Calculated properties

| compound | symmetry | experimental value | theory | remark | result |
|---|---|---|---|---|---|
| CsLa2Br5 | I4/mcm | - | r²SCAN | - | volume 34.6 Å³ per atom |
| HfCuGe | Pnma | - | r²SCAN | - | energy of formation -0.53 eV per atom |
| Cs2TlWBr6 | Fm-3m | - | r2SCAN+rVV10 | - | volume 36.5 Å³ per atom |
| YAgGe | P6_3mc | - | r²SCAN | - | shear modulus 49 GPa; Young's modulus 125 GPa |
| ScCrAl | Imma | - | PBE | - | largest atomic moment 2.36 μB; magnetisation 0.00 T; size of the spin polarisation at Fermi level 0.0 %; lead of parallel spins over the best other order -130 meV per magnetic atom |
| Rb2NiP2 | I4/m | - | r²SCAN | the magnetic order is undecided | net moment 0.00 μB per atom |
| LaBr2F | P6_3/mmc | - | r²SCAN | - | volume 28.2 Å³ per atom |
| Na5Co2S4Br | I4mm | - | r2SCAN linear response | - | magnon bandwidth by linear response 91 meV; Curie-Weiss temperature by linear response -490 K; magnon speed by linear response 42.6 km/s; mean-field Néel temperature by linear response 490 K |
| La2EuS2F4 | I4/mmm | - | r²SCAN | the magnetic order is undecided | net moment 0.76 μB per atom |
| GeSi2P4 | I-4 | - | r²SCAN | - | net moment 0.00 μB per atom |
| La3Au3Bi4 | I-43d | - | HSE06 | - | theoretical least direct gap 0.80 eV |
| Mn2Co2As2N | I4/mmm | - | r²SCAN | - | theoretical band gap 0.00 eV |
| LiMnP | P4_2/mmc | - | HSE06+D3 | - | largest atomic moment 4.14 μB; magnetisation 0.00 T |
| Li3In | Fm-3m | - | r²SCAN | - | net moment 0.00 μB per atom |
| Ag2NiVS4 | P-42c | - | r²SCAN | - | net moment 0.12 μB per atom |
| InAsF6 | R-3 | - | r²SCAN | - | density 4.17 g/cm³; energy above competing phases 279 meV/atom; cohesive energy 3.58 eV/atom |
| Mn2CrO4 | Fd-3m | - | r2SCAN+U | - | density 4.80 g/cm³; energy above competing phases 214 meV/atom |
| La2ScO4 | Cmce | - | PBE | - | theoretical band gap 0.00 eV |
| Sr5CaPb3 | P4/nmm | - | HSE06 | - | theoretical least direct gap 0.84 eV |
| Li5NBr2 | P4/mmm | - | PBE | - | theoretical band gap 0.56 eV |
| Ca2Co3Ru3B4 | Imm2 | - | r²SCAN | - | energy of formation -0.24 eV per atom |
| CsH2PO4 | P21 | - | DD-r2SCANH with spin-orbit coupling | - | excess of the least direct gap over the band gap by DD-r2SCANH 0.08 eV |
| Li2VBeH6 | P2_1 | - | r²SCAN | - | energy of formation -0.28 eV per atom |
| WSeS | P-3m1 | WSeS (P3m1): optical gap = 1.9 eV (film, 1 layer, 0 K, photoluminescence) | HSE06 | - | theoretical band gap 1.33 eV |